crystal; space group; system; theory; remark; result; experimental value
Nb8AsP7; Cmm2; +1.6% biaxial strain in the (010) plane, other dimensions held; r2SCAN; without LO-TO splitting; highest phonon wavenumber at q = 0 (without LO–TO splitting) 373 cm^-1; -
SbAlSe3; R3m; -; r²SCAN+rVV10; -; formation energy -0.58 eV atom⁻¹; -
Al10TiW; P312; -; HISS; -; mean density of states in a window of roughly ±0.4 eV centred on E_F 0.364 states/eV per atom; -
Na3F2Cl; P-3m1; -; r2SCAN; -; CBM effective mass 0.54 m_e; -
GaV5; Cmmm; -; r2SCAN; -; "D_calc 6.700 g/cm³; mean distance to the closest neighbouring atom 2.527 Å; unit-cell parameter a 4.254 Å; unit-cell edge length c 3.081 Å; mean distance between the gallium site and the 14 closest atoms 2.783 Å"; -
K2S; Fm-3m; +3% uniaxial strain along [111]; PBEsol; -; V/N 33.4 Å³ per atom; unstrained K2S (Fm-3m): volume 33.65 Å³/atom (diffraction)
Ge3S5Se; Cm; -; rVV10; -; lowest optical-branch frequency at the BZ center (negative for an imaginary mode) 61.06 cm^-1; -
TiZrHfSe6; P312; -; r2SCAN; -; CBM effective mass 0.55 m_e; -
Ti2W5Ta; I4/mmm; -; r2SCAN; -; V/N 16.1 Å³ per atom; -
YFe2GeSi; I4mm; +1.5% biaxial strain in the (001) plane; HISS; doubtful: the cell isn't fully relaxed; calculated E_g 0.00 eV; -
Al2Mg6N; Fm-3m; -; PBEsol; -; formation energy -0.17 eV atom⁻¹; -
Cd4Mg2S3Se3; P3m1; +2% biaxial strain parallel to (0001); r²SCAN0; -; calculated E_g 3.02 eV; -
Mg3BaTe4; P63/mmc; -; PBEsol; without LO-TO splitting; highest phonon wavenumber at q = 0 (without LO–TO splitting) 260 cm^-1; -
Pd4TiMg3; P4/mmm; -; mBEEF; doubtful; mean density of states in a window of roughly ±0.2 eV centred on E_F 0.475 states/eV per atom; -
Be5MgS2Te4; P3m1; -; MACE-MPA-0 (machine-learned potential); -; formation energy -0.52 eV atom⁻¹; -
Mo2ScB4; Immm; -; PBEsol; -; V/N 9.8 Å³ per atom; -